K4CaU3O12 (Im-3m): calculated and measured properties

Volume
- calculated, r2SCAN: 15.91 Å³/atom
- calculated, PBE: 16.31 Å³/atom
- lab: 15.76 Å³/atom (diffraction)